Calculated properties

compound; symmetry; case; method; calculated E_gap [eV]; experimental value
Rh₂CoAl₄; P4/mmm, no. 123; -; WC; 0.00; -
SiBi₄Te₇; P-3m1, no. 164; -; LDA (VWN); 0.48; -
Lu₆TaO₁₂; R-3, no. 148; -; PBEsol; 0.00; -
Sr₂Ta₂O₇; Cmc2₁, no. 36; uniaxial [010] strain of +0.75%; HSE06; 4.38; unstrained Sr2Ta2O7 (Cmcm): band gap = 4.6 eV